compound  symmetry  theory  atomic volume [A^3/atom]  observed
Tc1 Ti3 Zn2  P4/mmm  r2SCAN  15.2  -
Cr2 O7 Zn2  Cm  r2SCAN+U  12.1  -
Co4 Ge7 Sc4  I4/mmm  r2SCAN  15.1  -
Ge1 Pb3 Zr5  P63/mcm  r2SCAN  22.2  -
Bi2 Cu1 O12 Se4  P21/c  r2SCAN+U  15.6  -
HfZr4Cu  P4/mmm  r2SCAN  21.1  -
copper dialuminide  I41/amd  r2SCAN  14.8  CuAl2 (I4/mcm): volume = 14.96 Å³/atom (diffraction)
Li7 O6 Pu1  R3  r2SCAN  10.0  -
Hf2 Ir1 Zr1  P4/mmm  r2SCAN  19.9  -
Al3 Cu2 La3  Cmcm  r2SCAN  23.0  -
Br6 Nd1 U1  Amm2  r2SCAN+rVV10  29.9  -
Fe2 Pt2 Rh1  C2/m  r2SCAN  14.0  -
Au2 Ti1 Zn1  P4/mmm  r2SCAN  16.3  -
Ge3 La4 Ru1  Pmm2  r2SCAN  26.1  -
Mg5IrAg4  P4/mmm  r2SCAN  17.3  -
NaClO4·H2O  C2/c  r2SCAN  12.1  volume = 12.36 Å³/atom (diffraction)
Fe1 Ni5  Amm2  r2SCAN  10.7  -
Ba2 Bi6 O27 Sr1 Ta6  Immm  r2SCAN  13.6  -
In3 Pt1 Sc3 Sn2  P-62m  r2SCAN  22.2  -
As3 Sn1  Pmm2  r2SCAN  23.3  -
C6H4Cl2MnN2  P21/c  r2SCAN+rVV10  14.3  -
Fe2 Hf4 Sn5  P2/m  r2SCAN  20.3  -
Bi1 Ce1 Pd6  P4/mmm  r2SCAN  17.4  -
Au3 Mg1 Sc2  P-3m1  r2SCAN  18.8  -
Y4RuRh2  I4/mmm  r2SCAN  22.5  -
Ce1 Ru1 S3  Pnma  r2SCAN  18.6  -
Cu1 Ge1 O5 Sb1  C2/c  r2SCAN  11.9  -
Ga2 Ni3  R-3m  r2SCAN  11.7  -
F12 Th1 Zr2  C2/m  r2SCAN  13.7  volume = 13.59 Å³/atom (293 K, diffraction)
Co1 Fe2 N1 Ni1  P4/mmm  r2SCAN  10.6  -
C3 Mo4 Zn3 Zr2  C2/c  r2SCAN  13.9  -
C13H16O4  P21  r2SCAN+rVV10  8.6  -